According to rigid-ion Morse (force field), SnGe2SiO8 [Cmm2] has a Hill-averaged shear modulus GH of 144.2 GPa and an E_VRH of 367.1 GPa.
According to MACE-MPA-0 (machine-learned potential), HgCdSTe [P-4m2] has a Hill-averaged shear modulus GH of 13.06 GPa, an E_VRH of 35.14 GPa, an elastic stiffness c11 of 60.57 GPa, an elastic stiffness c12 of 20.25 GPa, an elastic stiffness c13 of 32.79 GPa and an elastic stiffness c33 of 48.31 GPa.
According to PET-MAD-S 1.6 (machine-learned potential), Pb2CdS3 (lead cadmium sulfide) [P-3m1] has a Hill-averaged shear modulus GH of 26.12 GPa, an E_VRH of 68.76 GPa, an elastic stiffness c11 of 89.99 GPa, an elastic stiffness c12 of 47.38 GPa, an elastic stiffness c13 of 47.99 GPa and an elastic stiffness c33 of 95.32 GPa.
According to PET-MAD-S 1.6+D3(BJ) (machine-learned potential), MoW2S5Se [Cm] has a Hill-averaged shear modulus GH of 39.64 GPa, an E_VRH of 97.55 GPa and a VRH Poisson's ratio of 0.231.
At the MACE-MPA-0 (machine-learned potential) level, CrCo2NiB4 [Pm] shows a Hill-averaged shear modulus GH of 121.0 GPa, an E_VRH of 315.6 GPa, a VRH Poisson's ratio of 0.304, a speed of sound (longitudinal, polycrystalline) of 7.809 km s⁻¹, an aggregate shear-wave velocity VS of 4.140 km s⁻¹ and an elastic-constant Debye temperature TD of 688.9 K.
At the SevenNet-l3i5 (machine-learned potential) level, Nb2Zr4CN5 [Pm] shows a Hill-averaged shear modulus GH of 116.8 GPa and an E_VRH of 302.4 GPa.
According to PET-OMat-S+D3(BJ) (machine-learned potential), ordered InSb0.4As0.6 [C2] has a Hill-averaged shear modulus GH of 22.17 GPa, an E_VRH of 57.73 GPa, a VRH Poisson's ratio of 0.302, a Vickers hardness HV from an empirical formula of 3.348 GPa, a speed of sound (longitudinal, polycrystalline) of 3.742 km s⁻¹ and an aggregate shear-wave velocity VS of 1.994 km s⁻¹.
At the PBE level, In2AlAs3 (indium aluminum arsenide) [P3m1] shows a Hill-averaged shear modulus GH of 28.70 GPa, an E_VRH of 72.99 GPa, an elastic stiffness c11 of 96.46 GPa, an elastic stiffness c12 of 34.69 GPa, an elastic stiffness c13 of 28.07 GPa and an elastic stiffness c33 of 105.0 GPa.
According to MACE-MPA-0 (machine-learned potential), Mn2CoAgSb2 (manganese cobalt silver antimonide) [R3m] has a Hill-averaged shear modulus GH of 25.74 GPa, an E_VRH of 70.21 GPa, an elastic stiffness c11 of 116.6 GPa, an elastic stiffness c12 of 70.85 GPa, an elastic stiffness c13 of 65.30 GPa and an elastic stiffness c33 of 138.7 GPa.
When Au (Fm-3m) is measured, the shear modulus is 27 GPa, the Young's modulus is 74.5 GPa (polycrystal, cast), the longitudinal speed of sound is 3240 m/s, or 3.24 km/s (293 K, hard drawn) and the Debye temperature is 162 K (0 K, from elastic constants). When Au (fcc, Fm-3m) is measured, the Poisson's ratio is 0.42 (as drawn). When Au (phase not stated) is measured, the transverse speed of sound is 1.2 km/s (293 K, isotropic solid). At the CHGNet 0.3.0 (machine-learned potential) level, Au [I4/mmm] (remark: doubtful) shows a Hill-averaged shear modulus GH of 7.72 GPa, an E_VRH of 22.62 GPa, a VRH Poisson's ratio of 0.465, a speed of sound (longitudinal, polycrystalline) of 2.555 km s⁻¹, an aggregate shear-wave velocity VS of 0.654 km s⁻¹ and an elastic-constant Debye temperature TD of 84.64 K.
Measurements on RbMnF3 (Pm-3m) find a shear modulus of 34 GPa (cubic perovskite), a Poisson's ratio of 0.283 (cubic perovskite, 295 K, Hill average of single-crystal elastic constants, ultrasonic pulse), a longitudinal speed of sound of 5.115 km/s (perovskite, 300 K, Hill average of measured single-crystal constants, ultrasonic pulse) and a transverse speed of sound of 2.81 km/s (perovskite structure, polycrystal). According to r2SCAN, cubic perovskite rubidium manganese fluoride has a Hill-averaged shear modulus GH of 33.77 GPa, an E_VRH of 87.59 GPa, a maximum local spin moment of 4.216 Bohr magnetons, a VRH Poisson's ratio of 0.297, a speed of sound (longitudinal, polycrystalline) of 5.185 km s⁻¹ and an aggregate shear-wave velocity VS of 2.788 km s⁻¹.
According to PET-MAD-S 1.6 (machine-learned potential), ordered Cd0.5Hg0.5Se0.5Te0.5 [P3m1] has a Hill-averaged shear modulus GH of 11.26 GPa, an E_VRH of 30.99 GPa, an elastic stiffness c11 of 57.40 GPa, an elastic stiffness c12 of 35.18 GPa, an elastic stiffness c13 of 28.66 GPa and an elastic stiffness c33 of 74.45 GPa.
According to SevenNet-0 (machine-learned potential), Zr2CSe MAX phase has a Hill-averaged shear modulus GH of 69.11 GPa, an E_VRH of 176.9 GPa, an elastic stiffness c11 of 210.1 GPa, an elastic stiffness c12 of 73.72 GPa, an elastic stiffness c13 of 94.86 GPa and an elastic stiffness c33 of 273.4 GPa.
At the PBE level, ordered Cd0.5Zn0.5Se [I-42d] shows a Hill-averaged shear modulus GH of 20.24 GPa, an E_VRH of 53.61 GPa, an elastic stiffness c11 of 68.35 GPa, an elastic stiffness c12 of 42.83 GPa and an elastic stiffness c13 of 42.47 GPa.
As measured, TiO2 (phase not stated) has a shear modulus of 112 GPa (298 K, isotropic average from single-crystal elastic constants) and a Young's modulus of 282 GPa. As measured, TiO2 (tetragonal) has a Poisson's ratio of 0.268 (polycrystal, 293 K). According to r2SCAN, cubic titanium dioxide [Fm-3m] has a Hill-averaged shear modulus GH of 96.70 GPa, an E_VRH of 259.8 GPa, an E − E(C2/m) of 282.4 meV atom⁻¹ and a VRH Poisson's ratio of 0.343.
According to PET-OMAD-S (machine-learned potential), CuIn4GaS8 (copper indium gallium sulfide) [F-43m] has a Hill-averaged shear modulus GH of 8.15 GPa, an E_VRH of 23.58 GPa, an elastic stiffness c11 of 100.8 GPa, an elastic stiffness c12 of 60.48 GPa and an elastic stiffness c44 of 3.98 GPa.
According to PET-OMat-S (machine-learned potential), MnFeB8 (manganese iron boride) [P2/m] has a Hill-averaged shear modulus GH of 186.1 GPa and an E_VRH of 449.5 GPa.
According to MACE-MPA-0 (machine-learned potential), CaHfO2 (calcium hafnium oxide) [R3m] has a Hill-averaged shear modulus GH of 18.13 GPa, an E_VRH of 50.12 GPa, an elastic stiffness c11 of 149.9 GPa, an elastic stiffness c12 of 132.6 GPa, an elastic stiffness c13 of 19.83 GPa and an elastic stiffness c33 of 82.97 GPa.
At the PBEsol level, FeSi-type cobalt monogermanide shows a Hill-averaged shear modulus GH of 88.23 GPa, an E_VRH of 228.4 GPa, an elastic stiffness c11 of 288.2 GPa, an elastic stiffness c12 of 133.4 GPa and an elastic stiffness c44 of 96.28 GPa.
According to SevenNet-l3i5 (machine-learned potential), OsFe2Pt [P4/mmm] (remark: doubtful: it relaxed to a cell whose proportions differ from the given one's by over 8%) has a Hill-averaged shear modulus GH of 36.14 GPa, an E_VRH of 103.6 GPa, a frequency of the highest optical mode at Γ in the computed cell of 278.0 1/cm, a VRH Poisson's ratio of 0.433, a speed of sound (longitudinal, polycrystalline) of 4.477 km s⁻¹ and an aggregate shear-wave velocity VS of 1.534 km s⁻¹.
At the PET-OMat-S (machine-learned potential) level, intermetallic RuNiAl2 [P4/mmm] shows a Hill-averaged shear modulus GH of 96.65 GPa, an E_VRH of 243.8 GPa, an elastic stiffness c11 of 265.6 GPa, an elastic stiffness c12 of 124.4 GPa, an elastic stiffness c13 of 114.4 GPa and an elastic stiffness c33 of 296.8 GPa.
According to MACE-MPA-0 (machine-learned potential), VMo2N3 (vanadium molybdenum nitride) [P-6m2] has a Hill-averaged shear modulus GH of 169.9 GPa, an E_VRH of 442.0 GPa, an elastic stiffness c11 of 573.4 GPa, an elastic stiffness c12 of 254.0 GPa, an elastic stiffness c13 of 243.2 GPa and an elastic stiffness c33 of 711.7 GPa.
According to MACE-MPA-0 (machine-learned potential), ordered Sn0.6Ge0.3Si0.1 [R3m] has a Hill-averaged shear modulus GH of 15.73 GPa, an E_VRH of 42.54 GPa, an elastic stiffness c11 of 68.29 GPa, an elastic stiffness c12 of 36.41 GPa, an elastic stiffness c13 of 34.78 GPa and an elastic stiffness c33 of 84.67 GPa.
According to GFN1-xTB (tight binding), Ru3IrO8 (ruthenium iridium oxide) [C2/m] has a Hill-averaged shear modulus GH of 66.25 GPa, an E_VRH of 176.1 GPa, a VRH Poisson's ratio of 0.329, a speed of sound (longitudinal, polycrystalline) of 5.703 km s⁻¹, an aggregate shear-wave velocity VS of 2.878 km s⁻¹ and an elastic-constant Debye temperature TD of 434.8 K.
At the MACE-MPA-0 (machine-learned potential) level, MnFeCo [Fmm2] shows a Hill-averaged shear modulus GH of 66.97 GPa, an E_VRH of 162.5 GPa, a frequency of the highest optical mode at Γ in the computed cell of 195.9 1/cm, a VRH Poisson's ratio of 0.213, a speed of sound (longitudinal, polycrystalline) of 4.679 km s⁻¹ and an aggregate shear-wave velocity VS of 2.824 km s⁻¹.
At the PET-OMAD-S (machine-learned potential) level, Mg6LuHf [P-6m2] shows a Hill-averaged shear modulus GH of 28.22 GPa, an E_VRH of 70.71 GPa, an elastic stiffness c11 of 89.07 GPa, an elastic stiffness c12 of 37.74 GPa, an elastic stiffness c13 of 18.03 GPa and an elastic stiffness c33 of 103.5 GPa.
According to PET-OMat-S (machine-learned potential), alpha-sodium manganese dioxide [C2/m] (remark: not the ground state) has a Hill-averaged shear modulus GH of 62.39 GPa, an E_VRH of 151.5 GPa, a VRH Poisson's ratio of 0.214, a speed of sound (longitudinal, polycrystalline) of 6.526 km s⁻¹, an aggregate shear-wave velocity VS of 3.937 km s⁻¹ and an elastic-constant Debye temperature TD of 576.9 K.
According to SevenNet-0 (machine-learned potential), CuZn5O6 (copper zinc oxide) [P3m1] has a Hill-averaged shear modulus GH of 33.00 GPa, an E_VRH of 91.32 GPa, an elastic stiffness c11 of 179.2 GPa, an elastic stiffness c12 of 118.8 GPa, an elastic stiffness c13 of 97.34 GPa and an elastic stiffness c33 of 191.0 GPa.
Experiment gives HfO2 (P21/c) a shear modulus of 109.2 GPa (powder, sonic resonance at room temperature). Experiment gives HfO2 (monoclinic, P21/c) a Young's modulus of 240 GPa (298 K). Experiment gives HfO2 (phase not stated) a Poisson's ratio of 0.2. According to MACE-MPA-0+D3(BJ) (machine-learned potential), rutile hafnium oxide has a Hill-averaged shear modulus GH of 103.6 GPa, an E_VRH of 268.3 GPa, an energy relative to the fluorite phase of -17.21 meV atom⁻¹ and a VRH Poisson's ratio of 0.295.
According to MACE-MPA-0 (machine-learned potential), L12 ScGa3 [Pm-3m] has a Hill-averaged shear modulus GH of 43.19 GPa, an E_VRH of 110.7 GPa, an elastic stiffness c11 of 134.5 GPa, an elastic stiffness c12 of 59.24 GPa, an elastic stiffness c44 of 47.35 GPa and a VRH Poisson's ratio of 0.281.
At the PET-OMat-S (machine-learned potential) level, cubic perovskite strontium ferrate(IV) [Pm-3m] shows a Hill-averaged shear modulus GH of 84.80 GPa, an E_VRH of 208.3 GPa, an elastic stiffness c11 of 235.4 GPa, an elastic stiffness c12 of 73.92 GPa, an elastic stiffness c44 of 87.63 GPa and a VRH Poisson's ratio of 0.228.
According to PET-OMat-S (machine-learned potential), Ru3Cu [P-6m2] has a Hill-averaged shear modulus GH of 122.4 GPa, an E_VRH of 313.2 GPa, an elastic stiffness c11 of 447.4 GPa, an elastic stiffness c12 of 142.9 GPa, an elastic stiffness c13 of 143.2 GPa and an elastic stiffness c33 of 384.4 GPa.